Calculated properties

formula & symmetry & case & functional & remark & result & experiment \\
\hline
ordered GaTe$_{0.5}$S$_{0.5}$ & P6$_{3}$mc, hexagonal & - & HSE06+D3 & - & calculated bandgap energy 1.44 eV & - \\
AlGd$_{2}$Rh$_{3}$ & R$\bar{3}$m, rhombohedral & - & r2SCAN & - & volume per atom 18.0 Å3/atom & - \\
Hg$_{2}$Te$_{7}$Zn$_{5}$ & I$\bar{4}$m2, tetragonal & - & PBEsol & - & formation energy from the elements -0.32 eV atom⁻¹ & - \\
Au$_{4}$Ni$_{3}$ & I4/mmm, tetragonal & - & PBEsol & - & cell length a 2.846 Å; calculated density 16.15 g/cm^3; nearest-neighbor distance averaged over all atoms 2.557 Å; shortest Au–neighbor distance in the first coordination shell 2.625 Å & - \\
aluminum & - & at 5 GPa & HSE06 & - & density of states within about 0.2 eV of the Fermi energy 0.321 states/eV per atom; mean Fermi velocity ⟨v$_{F}$⟩ 16.59 10⁵ m/s & - \\
CsIn$_{3}$ & I$\bar{4}$m2, tetragonal & - & HSE06 & - & volume per atom 36.2 Å3/atom & volume 34.77 Å³/atom (diffraction) \\
Al$_{2}$Ga$_{2}$N$_{7}$Y$_{3}$ & R3m, rhombohedral & - & r2SCAN+SOC & - & harmonic average of the effective mass of holes over crystal directions 0.504 m₀ & - \\
Al$_{12}$Co$_{3}$NiTa$_{8}$ & R$\bar{3}$m, rhombohedral & at 10 GPa & r2SCAN & - & cell length a 9.963 Å; c-axis lattice parameter 11.61 Å; calculated density 10.02 g/cm^3; nearest-neighbor distance averaged over all atoms 2.548 Å; shortest Al–neighbor distance in the first coordination shell 2.402 Å; distance from aluminum to the furthest atom in its first coordination sphere 2.878 Å & - \\
sodium disulfide & Cmce, orthorhombic & strained +2.25% in shear between [100] and [010] & r2SCAN & doubtful: it relaxed to a cell whose proportions differ from the given one's by over 8% & harmonic average of the effective mass of holes over crystal directions 1.745 m₀; strain energy 0.806 meV/atom; shear stress component 0.445 GPa & - \\
Al$_{2}$Ga$_{3}$P$_{4}$Sb & Cm, monoclinic & - & HSE06 & - & calculated bandgap energy 1.43 eV & - \\
melilite-type Ge$_{2}$MnOS$_{6}$Sr$_{2}$ & - & ↑↓↑↓ spin stacking of (100) planes & LDA+U & doubtful: it includes the strain energy of another functional's geometry & energy referenced to the solution from a ferromagnetic initial guess -10.57 meV per Mn atom & - \\
In2AlGaSe6 & P1 & +2.25% uniaxial strain along [001] & BEEF-vdW & - & electron effective mass m* 0.17 m₀ & - \\
IrMo$_{12}$Pt$_{3}$ & Fm$\bar{3}$, cubic & - & SevenNet-0 (machine-learned potential) & - & volume per atom 15.8 Å3/atom & - \\
AsB$_{4}$NP$_{2}$ & Pmm2, orthorhombic & - & r2SCAN & - & electron effective mass m* 0.32 m₀ & - \\
Pd$_{3}$Se$_{7}$TaTe & Pm, monoclinic & - & r2SCAN+D3(BJ) & - & volume per atom 21.8 Å3/atom & - \\
Lu$_{2}$Si$_{2}$Zn & Immm, orthorhombic & - & r2SCAN & - & cell length a 3.988 Å; lattice parameter b 5.564 Å; c-axis lattice parameter 8.456 Å; calculated density 8.345 g/cm^3; nearest-neighbor distance averaged over all atoms 2.624 Å & - \\
Mg$_{3}$NiO$_{4}$ & Cmmm, orthorhombic & - & PET-OMat-S (machine-learned potential) & - & volume per atom 9.6 Å3/atom & - \\
strontium zirconium selenide & Pnma, orthorhombic & - & GLLB-SC & - & electron effective mass m* 0.58 m₀ & - \\
Mg$_{7}$S$_{2}$Se$_{2}$Te$_{3}$ & R3m, rhombohedral & - & HSE06 & - & volume per atom 28.1 Å3/atom & - \\
C$_{5}$H$_{10}$N$_{10}$O$_{2}$ & P$\bar{1}$, triclinic & at 1 GPa & HSE06+D3 & - & volume per atom 9.6 Å3/atom & C5H10N10O2 (P-1) at ambient pressure: volume 10.41 Å³/atom (100 K, diffraction) \\
Ir10CuPd & P-6m2 & on the lattice of Co10CuPd & PBEsol & - & calculated bandgap energy 0.00 eV & - \\
Bi$_{4}$SiTe$_{7}$ & P$\bar{3}$m1, trigonal & ε$_{biax}$ = -1.5% in the (0001) plane & LC-ωPBE & - & calculated bandgap energy 4.56 eV & - \\
Co3Se2 & Cmcm & - & PET-OMat-S (machine-learned potential) & - & volume per atom 13.3 Å3/atom & - \\
Be$_{2}$CdHgSe$_{4}$ & I$\bar{4}$2m, tetragonal & - & HSE06 & - & formation energy from the elements -0.65 eV atom⁻¹ & - \\